Computed values

At the PBEsol+D3 level, bismuth selenobromide (BiSeBr) (space group P63mc) shows an atomic volume of 29.9 Å³ per atom.

At the PBEsol level, NaTl2TaSe4 (space group I-42m) shows an atomic volume of 28.1 Å³ per atom.

According to PBEsol, Li3N (space group P6/mmm) (+2.4% biaxial strain in the (0001) plane) (remark: doubtful) has a static dielectric constant of 12.0. As measured, unstrained Li3N (P6/mmm) has a static permittivity of 10.5 (in the basal plane, infrared reflectivity).

At the r2SCAN level, LiYTi2O6 (space group R3) (-0.5% uniaxial strain along [11-20]) (remark: doubtful) shows an effective mass of electrons of 2.41 mₑ.

According to SevenNet-0 (machine-learned potential), Cd2AlBiO6 (space group R3) has a ΔH_f of -1.44 eV atom⁻¹.

According to PET-OMat-S (machine-learned potential), ZrPd4Au4 (space group I4/mmm) has an atomic volume of 17.0 Å³ per atom.

According to r2SCAN, Lu2Mo2C3 (space group C2/m) (under biaxial strain of -1.5% in the (001) plane) has a power reflection coefficient at 589 nm of 44.42 %, a RI at 589 nm of 3.119, a 589 nm extinction coefficient of 2.341, a RI at 193 nm of 2.111 and a 193 nm extinction coefficient of 2.053.

At the PBEsol level, NbFe2Au8 (space group C2/m) shows a computed bandgap of 0.00 eV.

According to PBEsol+SOC, Mn2CuGa (space group P4/mmm) has a net magnetization of 1.38 μB/atom.

At the HISS+SOC level, In4Ga3N6Sb (space group R3m) shows a computed bandgap of 0.00 eV.

According to EAM (force field), B2 CoFe (space group Pm-3m) has an atomic volume of 11.4 Å³ per atom. Experimentally, it has a volume of 11.66 Å³/atom (diffraction).

At the r2SCAN+rVV10 level, GeClBr (space group C2/m) (under 6 GPa) shows an effective mass of electrons of 0.41 mₑ.

According to HSE06, SnPb7Se4Te4 (space group Pm) has a computed bandgap of 0.72 eV.

At the Stillinger-Weber (force field) level, hawleyite (cadmium sulfide) (uniaxial ε_[110] = +3%, ε_⊥ = 0) shows an energy difference ΔE with respect to the unstrained lattice of 7.980 meV atom⁻¹ and a stress along the uniaxial loading direction (positive for tension) of 3.360 GPa.

At the HSE06 level, Sc5Ag4Sn (space group P4/mmm) shows a ΔH_f of -0.35 eV atom⁻¹.

According to PBEsol, PdCu5 (space group P-62m) has an atomic volume of 11.9 Å³ per atom.